Within PBE, V7Ga (Pm-3) is found to have an E_f of -0.10 eV atom⁻¹. Within r²SCAN+U+rVV10, CsFeO2 (Cc, #9) is found to have an E_f of -1.79 eV atom⁻¹. Within r2SCAN, ThMn2Cu2 (I4/mmm, #139) is found to have an E_f of -0.06 eV atom⁻¹. NaCo2Mo2O10H3 (C2/m) was studied in r²SCAN+U, where its E_f equals -1.67 eV atom⁻¹. NaBaH3 (Imma) was studied in r2SCAN, where its E_f equals -0.47 eV atom⁻¹. K2NaCoCl6 (I4/m, #87) was studied in r²SCAN+rVV10, where its E_f equals -1.72 eV atom⁻¹. Within r2SCAN, PaRh6SbAs3 (P-6m2, #187) is found to have an E_f of -0.65 eV atom⁻¹. Within r2SCAN, cubic perovskite NaOsO3 is found to have an E_f of -1.39 eV atom⁻¹. Within r²SCAN+U, Cr2F5 (C2/m, #12) is found to have an E_f of -2.85 eV atom⁻¹. TlFeO2 (R3, #146) was studied in r2SCAN, where its E_f equals -1.28 eV atom⁻¹. Experiment gives Fe2O3 (R-3c) a formation enthalpy of -1.7 eV/atom (heated to 1000 C). Within PBE, Fe2O3 (Pbcn, #60) is found to have an E_f of -1.28 eV atom⁻¹. CoTaO4 (I41md) was studied in r²SCAN+U, where its E_f equals -2.30 eV atom⁻¹. Within r2SCAN, TiMn (Pm-3m, #221) is found to have an E_f of -0.12 eV atom⁻¹. Within r2SCAN, Li2Be6GeN6 (P-31m, #162) is found to have an E_f of -0.89 eV atom⁻¹. In experiments on TiC (Fm-3m), the formation enthalpy is -184.1 kJ/mol (298.15 K, oxygen bomb calorimetry). Within r2SCAN, TiC (P63/mmc) is found to have an E_f of -0.53 eV atom⁻¹. In experiments on AgI (hexagonal, P63mc), the formation enthalpy is -62 kJ/mol (298 K). Within r²SCAN+D4, tetragonal AgI (P4/nmm, #129) is found to have an E_f of -0.28 eV atom⁻¹. KTaSe2 (P63/mmc, #194) was studied in r2SCAN, where its E_f equals -1.08 eV atom⁻¹. Os3C4O4I8 (C2/m, #12) was studied in r²SCAN+D3, where its E_f equals -0.36 eV atom⁻¹. Within r2SCAN, W2OsB2 (Immm, #71) is found to have an E_f of -0.23 eV atom⁻¹. Li3IrTe6 (R-3m, #166) was studied in r²SCAN+D4, where its E_f equals -0.51 eV atom⁻¹. Within HSE06, HfAuAl (F-43m) is found to have an E_f of -0.58 eV atom⁻¹. CdIn4I6 (P4/mnc, #128) was studied in r²SCAN+rVV10, where its E_f equals -0.57 eV atom⁻¹. When ZnP2O6 (phase not stated) is measured, the formation enthalpy is -497.9 kcal/mol (single crystal, 298.15 K). ZnP2O6 (C2, #5) was studied in r2SCAN, where its E_f equals -2.17 eV atom⁻¹. Within r²SCAN+rVV10, ScSi(SH)S3 (Cm, #8) is found to have an E_f of -1.07 eV atom⁻¹. Within r2SCAN, LaTl (P4/mmm) is found to have an E_f of -0.54 eV atom⁻¹. spinel ZnSc2S4 was studied in B3LYP, where its E_f equals -1.89 eV atom⁻¹. RbBi3F10 (Fm-3m, #225) was studied in r2SCAN, where its E_f equals -2.70 eV atom⁻¹. Measurements on SbTeI (C2/m) find a formation enthalpy of -55.9 kJ/mol (at 298 K, by electromotive force measurements). SbTeI (P3m1) was studied in r²SCAN+rVV10, where its E_f equals -0.26 eV atom⁻¹. CaZrO2 (P63/mmc, #194) was studied in r²SCANh, where its E_f equals -2.98 eV atom⁻¹. Experiment gives FeF3 (R-3c) a formation enthalpy of -1042 kJ/mol, or -2.7 eV/atom (298 K). Within r²SCAN+U, FeF3 (C2221, #20) is found to have an E_f of -2.46 eV atom⁻¹. Within r2SCAN, Sc2Hf5O13 (P1, #1) is found to have an E_f of -3.79 eV atom⁻¹. Within r2SCAN, SrLuAlO4 (C2/m, #12) is found to have an E_f of -3.42 eV atom⁻¹.